First-principles data

When ordered Sn<sub>0.5</sub>Ge<sub>0.5</sub>N [Ima2, orthorhombic] is calculated with PBE0@PBE, the calculated lowest direct bandgap is 2.833 eV.
We ran HSE06@PBE on LiCl [Fm-3m] (at 3 GPa) and found that its calculated lowest direct bandgap is 8.495 eV. Experimentally, LiCl (rock salt, Fm-3m) at ambient pressure has a band gap of 9.4 eV (mostly low-temperature values).
We ran LAK on BaPbHf<sub>2</sub>O<sub>6</sub> [P4/mmm, tetragonal] and found that its calculated lowest direct bandgap is 4.319 eV.
When In3Ga2ScN6 [P3m1] is calculated with PBE, the calculated lowest direct bandgap is 0.444 eV.
When monoclinic Li<sub>2</sub>SO<sub>4</sub> is calculated with HSE06@PBE, the calculated lowest direct bandgap is 7.946 eV.
We ran r²SCAN+D3(BJ)-ATM on BiNbC2 [P63mc] (at 2 GPa) and found that its calculated lowest direct bandgap is 1.231 eV.
When K<sub>2</sub>ScBO<sub>4</sub> [F-43m, cubic] is calculated with r²SCAN+SOC, the calculated lowest direct bandgap is 3.624 eV.
When Mg<sub>2</sub>HgZn<sub>3</sub>S<sub>6</sub> [P3m1, trigonal] is calculated with HSE06@PBE, the calculated lowest direct bandgap is 2.013 eV.
When ordered ZnS<sub>0.2</sub>Te<sub>0.8</sub> [R3m, rhombohedral] is calculated with LDA, the calculated lowest direct bandgap is 0.446 eV.
We ran PBEsol on LaLu<sub>2</sub>AlO<sub>6</sub> [Pmn2<sub>1</sub>, orthorhombic] and found that its calculated lowest direct bandgap is 3.488 eV.
When Ta<sub>2</sub>O<sub>5</sub> [Pbam, orthorhombic] is calculated with PBEsol, the calculated lowest direct bandgap is 2.940 eV. As measured, Ta2O5 (Amm2) has a band gap of 4.0 eV (powder, diffuse reflectance).
When Tl2LiSbI6 [Fm-3m] (on the lattice of Cs2LiSbI6) is calculated with HSE06, the calculated lowest direct bandgap is 2.723 eV.